{"compound": "PbAu2GeO4", "space_group": "I222", "method": "r2SCAN meta-GGA", "directional harmonic mean hole mass ⟨1/mh*⟩⁻¹ [m0]": 0.635}
{"compound": "Pb2HgSTeSe", "space_group": "Cm", "method": "MACE-MPA-0 (machine-learned potential)", "remark": "without LO-TO splitting", "highest phonon wavenumber at q = 0 (without LO–TO splitting) [cm^-1]": 210}
{"compound": "CoSbS", "space_group": "P2_1/c", "measured": "CoSbS (Pmn21): volume 17.15 Å³/atom (diffraction)", "method": "r2SCAN meta-GGA", "V/N [Å^3/atom]": 17.0}
{"compound": "Sr2Ba2Mg2P2BiSb", "space_group": "Cm", "method": "r2SCAN meta-GGA", "V/N [Å^3/atom]": 33.0}
{"compound": "FeNi2Al3", "space_group": "P4/mmm", "method": "PET-OMat-S (machine-learned potential)", "G_Hill [GPa]": 86.92, "E_VRH [GPa]": 221.6, "c11 [GPa]": 228.8, "c12 [GPa]": 139.8, "c13 [GPa]": 125.5, "c33 [GPa]": 236.8}
{"compound": "RhSeBr", "space_group": "P3m1", "method": "rev-vdW-DF2", "V/N [Å^3/atom]": 22.1}
{"compound": "Ca3Cr2O7", "space_group": "I4/mmm", "method": "DFT (PBEsol)", "remark": "not the ground state; without LO-TO splitting", "highest phonon wavenumber at q = 0 (without LO–TO splitting) [cm^-1]": 643}
{"compound": "LaLuCu2O4", "space_group": "P-3m1", "method": "GAM", "conduction-band effective mass [m0]": 0.85}